Calculated properties

Formula & Space group & Case & Theory & Computed min. direct gap [eV] & lab value \\
\hline
wurtzite cadmium selenide & - & [0001] axis strained uniaxially by +3% & HSE06@PBE & 1.324 & unstrained CdSe (hexagonal, P63mc): band gap 1.75 eV \\
h-BN & P63/mmc & -1% biaxial strain in the (0001) plane & HSE06@PBE & 4.926 & BN (hexagonal (layered), P63/mmc): smallest direct gap 6.42 eV (film, 300 K, photocurrent excitation spectroscopy) \\
rhombohedral Pb$_{3}$HgTe$_{4}$ & R3m & - & GGA-PBE & 0.695 & - \\
trigonal ordered In$_{0.5}$Al$_{0.5}$N & P3m1 & - & PW91 & 1.070 & In0.5Al0.5N (alloy, wurtzite, P63mc): optical gap 2.56 eV (film, sputtered on sapphire, degenerate n-type 10^20-10^21 cm-3, Burstein-Moss shifted) \\
monoclinic CsKGe$_{2}$Br$_{6}$ & Pm & - & HSE06@PBE & 4.034 & - \\
tetragonal LuNaSSe & I4$_{1}$md & [110] axis strained uniaxially by +1.5% & PBE0+D3(BJ)-ATM & 3.580 & - \\
monoclinic Al$_{4}$N$_{3}$P & Pm & (001) in-plane biaxial strain of +1.5%, no out-of-plane cell relaxation & GGA-PBE & 0.505 & - \\
2H-Si$_{0.5}$Ge$_{0.5}$ & - & - & GGA-PBEsol & 0.403 & - \\
orthorhombic Ba$_{2}$ZnAsBi & Ima2 & - & GGA-PBE & 0.420 & - \\
monoclinic InGaO$_{3}$ & C2/m & pressurized to 5 GPa & GLLB-SC & 3.891 & InGaO3 (β-Ga2O3 type, C2/m) at ambient pressure: band gap 3.3 eV (approximate) \\
WSSe & - & 2D form & GGA-PBE & 1.850 & - \\
orthorhombic MgCdSSe & Pmm2 & - & GGA-PBEsol & 1.581 & - \\